First-principles data

Within HSE, β-Bi2O3 is found to have a volume of 17.7 Å3/atom. In the lab, it shows a volume of 16.91 Å³/atom (diffraction).